Simulation summary

| Formula | Symmetry | Theory | Atomic volume [Å^3/atom] | lab value |
|---|---|---|---|---|
| cuprite-type Ag2O | - | optB88-vdW | 18.6 | volume 17.98 Å³/atom (diffraction) |
| Ag | R-3m, no. 166 | PET-OMAD-S (machine-learned potential) | 16.6 | Ag (Fm-3m): volume 17.06 Å³/atom (diffraction) |
| cubic SrTiO3 | - | PBEsol | 11.9 | volume 11.91 Å³/atom (diffraction) |
| Ti2NbVO8 | Cmm2, no. 35 | SevenNet-l3i5 (machine-learned potential) | 11.2 | - |
| ZrScAg5Hg | Amm2, no. 38 | r2SCAN | 18.9 | - |
| Cd2Zn2Sn3GeO12 | R3, no. 146 | PBE | 12.5 | - |
| t-HfO2 | - | PBEsol | 10.9 | HfO2 (P21/c): volume 11.53 Å³/atom (diffraction) |
| spinel Y2MgS4 | - | PET-OMat-S+D3(BJ) (machine-learned potential) | 24.1 | - |
| HfZrCl8 | P2 | LDA | 24.5 | - |
| VCr2O6 | P4_2/mnm, no. 136 | SevenNet-l3i5 (machine-learned potential) | 10.2 | - |
| Hg3SI | Pm-3m, no. 221 | r2SCAN | 30.2 | - |
| WSiC2 | P6_3mc, no. 186 | PBEsol | 11.5 | - |